KAg4In6 in P-6m2; PET-OMAD-S (machine-learned potential); atomic volume: 23 A^3/atom
VSi in Cmmm; DFT (PBE); lowest zone-center optical phonon frequency (negative if imaginary): -73.20 1/cm
wurtzite AlP, at p = 0.5 GPa; DFT (PBEsol); length of lattice vector a: 3.854 angstrom; lattice constant c: 6.328 angstrom; volumetric mass density: 2.364 g cm⁻³; mean NN distance: 2.362 angstrom; shortest P–neighbor distance in the first coordination shell: 2.362 angstrom; first-shell P bond distance (max.): 2.372 angstrom; vs expt.: AlP (zincblende, F-43m) at ambient pressure: density 2.401 g/cm³
K2NiF4-type Sr2SnO4 in I4/mmm, ε_biax = -1% in the (001) plane; DFT (r2SCAN); length of lattice vector a: 4.022 angstrom; lattice constant c: 12.74 angstrom; volumetric mass density: 5.768 g cm⁻³; mean NN distance: 2.147 angstrom; shortest O–neighbor distance in the first coordination shell: 2.011 angstrom; first-shell O bond distance (max.): 2.078 angstrom; vs expt.: unstrained Sr2SnO4 (K2NiF4 type, I4/mmm): a = 4.052, c = 12.58 Å
Cu2GaAl2 in P3m1; DFT (PBEsol); computed band gap: 0.0 eV
AuSn2 in Fm-3m; PBEsol+SOC; D(E) averaged from about 0.2 eV below to about 0.2 eV above EF: 0.573 states/eV per atom
Zr18Co5Sn4 in Pm; DFT (PBE); atomic volume: 21 A^3/atom
Al2AsSb in P-4m2; DFT (PBE); E_f: -0.3 eV/atom
VRuO3 in R3c; DFT (PBEsol); volumetric mass density: 6.859 g cm⁻³; mean NN distance: 1.928 angstrom; length of lattice vector a: 4.728 angstrom; lattice constant c: 15.01 angstrom; ⟨dNN⟩ (V site, 6-fold coordination): 1.988 angstrom
cubic perovskite PbHfO3; PBE+rVV10L (remark: without LO-TO splitting); top zone-centre optical mode: 562 1/cm
Zn4HfSiO8 in I-4; DFT (PBEsol); electron effective mass m*: 0.33 m_e
Ge2SeTe, two-dimensional (2D) nanosheet, biaxially strained in plane by +3%; rev-vdW-DF2; EA: 4.0 eV
InAl2Sb3 in P3m1; BLYP+D3; E_f: -0.4 eV/atom
SnGeS2Se2, two-dimensional (2D) nanosheet, uniaxial Δa/a0 = +2%, with a the shortest lattice vector; WC; EA: 5.7 eV
Zr2MoN3 in P-3m1; DFT (r2SCAN); volumetric mass density: 7.779 g cm⁻³; mean NN distance: 2.238 angstrom; length of lattice vector a: 3.225 angstrom; lattice constant c: 7.594 angstrom; ⟨dNN⟩ (Zr site, 6-fold coordination): 2.267 angstrom
1T-HfS2, ε_biax = -0.8% in the (0001) plane; PET-OMat-S+D3(BJ) (machine-learned potential); atomic volume: 21 A^3/atom
HfGe2SiO8 in P3; HSE06@PBE; computed band gap: 6.1 eV
GaAlSb2 in R3m; DFT (PBE); Hill shear modulus: 28.76 GPa; Young's modulus (Voigt–Reuss–Hill average): 71.57 GPa; elastic stiffness constant C11: 89.66 GPa; elastic stiffness constant C12: 27.71 GPa; elastic stiffness constant C13: 22.54 GPa
In2CS in R3m, ε_biax = -2% in the (0001) plane; PET-OMat-S (machine-learned potential); strain energy per atom: 8.864 meV atom⁻¹; average of the two in-plane principal stresses (tension taken as positive): -3.452 GPa
Hf2ZrSiO8 in I-4m2; DFT (r2SCAN); electron effective mass m*: 0.61 m_e
Sb4SeTe5, sheet, +2% biaxial strain in its plane; PET-MAD-S 1.6 (machine-learned potential); lowest zone-center optical phonon frequency (negative if imaginary): 25.90 1/cm
In2GeSiO7 in Cm; SevenNet-l3i5 (machine-learned potential) (remark: without LO-TO splitting); top zone-centre optical mode: 1030 1/cm
CoNi3Si8 in Cmmm, -0.8% uniaxial strain along [010]; DFT (r2SCAN); atomic volume: 13 A^3/atom
CoPtNi2 in R-3m; DFT (r2SCAN); D(E) averaged from about 0.2 eV below to about 0.2 eV above EF: 1.051 states/eV per atom; avg. Fermi velocity vF: 3.518 10⁵ m/s; spin polarization near EF: -72.02 %; maximum site-projected spin moment: 1.975 μ_B
In3GaP4 in Cm, uniaxial strain ∥ [001]: +1%; HSE06@PBE; computed band gap: 1.3 eV; vs expt.: In0.75Ga0.25P (P63mc): band gap 1.6 eV (nanostructure, 10 K, photoluminescence assigned to band-to-band emission)
Li2HOCl in Pnma; PBE+D3(BJ); electron effective mass m*: 0.57 m_e
HfOS in P2_13; DFT (PBEsol); atomic volume: 15 A^3/atom
Au5Pb2O6 in P-31m; DFT (PBE); volumetric mass density: 11.82 g cm⁻³; mean NN distance: 2.153 angstrom; length of lattice vector a: 6.159 angstrom; lattice constant c: 6.394 angstrom; first-shell ⟨d⟩ at the Au site: 2.218 angstrom
InBN2 in Pmma; HSE06@PBE; computed band gap: 1.3 eV
In2AlAs3 in P3m1; hybrid DFT (HSE06); computed band gap: 0.8 eV
InS in P6_3/mmc; SevenNet-0+D3(BJ) (machine-learned potential); lowest zone-center optical phonon frequency (negative if imaginary): 20.16 1/cm
Ta5Pt3Si8 in Pm, +1.5% biaxial strain in the (001) plane; PET-OMAD-S (machine-learned potential); strain energy per atom: 3.973 meV atom⁻¹; average of the two in-plane principal stresses (tension taken as positive): 2.759 GPa